First-principles data

According to r2SCAN+rVV10, orthorhombic In2TiO5 (Pnma, no. 62) has a bulk modulus of 188 GPa.

According to HSE06, Mg8FeGa8Al7O32 (C2) has a calculated band gap of 3.93 eV.

According to HSE06, orthorhombic Na2ReN3 (Cmc21, no. 36) has a calculated band gap of 2.70 eV.

At the the study of a defect (r2SCAN, against HSE06's band edges, with one trapped carrier's self-interaction removed) level, Ag on Be's site in BeSe (P63mc) shows a defect's formation energy in mid-gap, under the growth that favours it of 0.20 eV.

At the r2SCAN0 level, cubic MgO (I-43m, no. 217) shows a volume of 9.2 Å³/atom. Experiment gives MgO (Fm-3m) a volume of 9.34 Å³/atom (diffraction).

At the r2SCAN level, orthorhombic Ba6Hf5TiO18 (Amm2, no. 38) shows a bulk modulus of 162 GPa.

At the r2SCAN+U level, monoclinic KLi8CuCo5Si5O20 (Pc, no. 7) shows a density of 3.45 g/cm³ and an energy above competing phases of 36 meV/atom.

At the HSE06 level, triclinic Lu3TaV7SiO24 (P1, no. 1) shows a largest atomic moment of 0.73 μB, a magnetisation of 0.00 T and a lead of parallel spins over the best other order of -5 meV per magnetic atom.

According to r2SCAN+rVV10, ThOF2 (P-3c1) has a density of 9.23 g/cm³, an energy above competing phases of -31 meV/atom and a cohesive energy of 7.15 eV/atom. In experiments on ThOF2 (phase not stated), the density is 9.1 g/cm³.

According to r2SCAN, the (010) surface of TaMo2Te4 (P-1) has a surface energy of 0.27 J/m2.

At the derived from HSE06, and from the study of doping limits (r2SCAN, against HSE06's band edges) level, monoclinic Al5Si18C20PN4 (Pm, no. 6) shows a span between the two doping limits of 0.69 eV.

At the r2SCAN+rVV10 level, monoclinic CuNbF8 (P21, no. 4) shows a density of 3.97 g/cm³, an energy above competing phases of 15 meV/atom and a cohesive energy of 4.48 eV/atom.